Task: estimate the r2SCAN result for CaFe2O3 (Immm).
Answer: volume 11 Å³/atom

Task: estimate the MS0 result for tetragonal YSc2InN4 (No. 99) (+1.5% biaxial strain in the (001) plane).
Answer: volume 13 Å³/atom

Q: What does HSE06 give for trigonal SrMgAu2In2 (No. 164)?
A: The volume is 24 Å³/atom.

Task: estimate the r2SCAN result for cubic ZrRhSb (No. 216) (+1% biaxial strain in the (110) plane).
Answer: volume 21 Å³/atom

Task: estimate the r2SCAN result for monoclinic K2LuInO4 (No. 10).
Answer: volume 15 Å³/atom

Q: What does PET-OMat-S (machine-learned potential) give for tetragonal Rh2MgIn (No. 123)?
A: The volume is 16 Å³/atom.

Experimentally, MgAl2S4 (Pnma) has a volume of 19.10 Å³/atom (diffraction).
Q: What does PBEsol give for tetragonal magnesium thioaluminate (No. 111)?
A: The volume is 21 Å³/atom.

Q: What does HSE06 give for orthorhombic SrZn (No. 63)?
A: The volume is 33 Å³/atom.

Q: What does rVV10 give for MgNbVO2F8 (Cm)?
A: The volume is 15 Å³/atom.

Q: What does r2SCAN give for tetragonal BeMgZn2Te4 (No. 111)?
A: The volume is 28 Å³/atom.

Task: estimate the PET-OMAD-S (machine-learned potential) result for monoclinic Zr6Al2GaC3 (No. 12) (-1% biaxial strain in the (001) plane).
Answer: volume 17 Å³/atom

Task: estimate the r2SCAN result for ScInSe3 (P21/m).
Answer: volume 28 Å³/atom